First-principles data

* tetragonal ordered Ga0.5Al0.5P (space group #115), +1.5% uniaxial strain parallel to [100]: rev-vdW-DF2 volume 21.0 Å³/atom
* rock-salt SrSe, +1.2% uniaxial strain parallel to [001]: PBE+D3(BJ) volume 30.2 Å³/atom; vs experiment: unstrained SrSe (Fm-3m): volume 30.23 Å³/atom (diffraction)
* rhombohedral NaLiNb2O6 (space group #146): PBE volume 11.8 Å³/atom
* cubic AuS (space group #225): PBE volume 18.2 Å³/atom
* monoclinic CoPt2NiSi4 (space group #6), under an applied pressure of 3 GPa: MACE-MPA-0 (machine-learned potential) volume 13.3 Å³/atom
* FePd (space group Pm-3m), at 3 GPa: PET-OMat-S (machine-learned potential) (remark: not the ground state) volume 13.2 Å³/atom
* hexagonal ordered Ge1.5Si1.5N4 (space group #174), -2% (0001) biaxial strain: PBE volume 11.3 Å³/atom
* rhombohedral BiSb (space group #160): rVV10 volume 35.5 Å³/atom
* CsCl-type AuMg: revPBE+D3(BJ) volume 16.6 Å³/atom; vs experiment: volume 17.31 Å³/atom (diffraction)
* orthorhombic ZrPb (space group #62): PET-MAD-S 1.6 (machine-learned potential) volume 24.6 Å³/atom
* orthorhombic ordered Sn0.2Si0.8C (space group #44), under an applied pressure of 4 GPa: CHGNet 0.3.0 (machine-learned potential) volume 11.2 Å³/atom
* hexagonal MoP (space group #187), +0.8% uniaxial strain parallel to [11-20]: PBE volume 14.6 Å³/atom; vs experiment: unstrained MoP (P-6m2): volume 14.35 Å³/atom (diffraction)
* cubic ordered Ta0.5Nb0.5W (space group #216): PW91 volume 16.9 Å³/atom
* cubic ordered CdSe0.75S0.25 (space group #221), +2% (001) biaxial strain: RPBE volume 24.5 Å³/atom
* Sn2GeSi5 (space group Cmm2): LDA volume 22.8 Å³/atom
* hexagonal ordered Mo0.5W0.5S2 (space group #187), under an applied pressure of 1 GPa: PBE+D3(BJ) volume 17.0 Å³/atom
* monoclinic Cd3Ag5 (space group #6): PBEsol volume 17.8 Å³/atom
* orthorhombic Ge2NF (space group #39), under an applied pressure of 4.5 GPa: rev-vdW-DF2 volume 13.8 Å³/atom
* orthorhombic Sc2Zr3Al3 (space group #38): PBE volume 20.8 Å³/atom
* cubic Mo (space group #229): r²SCAN volume 15.7 Å³/atom; vs experiment: volume 15.59 Å³/atom (diffraction)
* tetragonal LaLuAl2O6 (space group #121): PBE volume 10.5 Å³/atom
* monoclinic Ta3WC4 (space group #15), +0.8% uniaxial strain parallel to [100]: PET-MAD-S 1.6 (machine-learned potential) volume 10.9 Å³/atom
* rock-salt InTe, -1.2% (001) biaxial strain: PBE+D3(BJ) volume 29.0 Å³/atom; vs experiment: unstrained InTe (Fm-3m): volume 29.22 Å³/atom (diffraction)
* cubic Nb (space group #229): GFN1-xTB (tight binding) volume 19.0 Å³/atom; vs experiment: volume 18.07 Å³/atom (diffraction)
* ScInGa2O6 (space group R3), +1.5% biaxial strain in the (0001) plane: PBE volume 11.5 Å³/atom
* AgPd2Au (space group Cmmm): PET-OMat-S (machine-learned potential) volume 16.6 Å³/atom
* orthorhombic AgGaSeS (space group #24): PET-OMat-S+D3(BJ) (machine-learned potential) volume 22.8 Å³/atom
* MgHgI4 (space group P-4m2), +1.5% biaxial strain in the (001) plane: RPBE+D3 volume 42.7 Å³/atom
* orthorhombic IrPt7 (space group #65), -1% (001) biaxial strain: PBEsol volume 14.8 Å³/atom
* trigonal ScInAl2N4 (space group #156), -3% (10-10) biaxial strain: PBEsol volume 12.2 Å³/atom
* In5AlN6 (space group P3m1), -1.5% biaxial strain in the (0001) plane: GFN1-xTB (tight binding) volume 16.3 Å³/atom
* tetragonal HgSn4S2Te3 (space group #107), under an applied pressure of 1 GPa: LDA volume 26.7 Å³/atom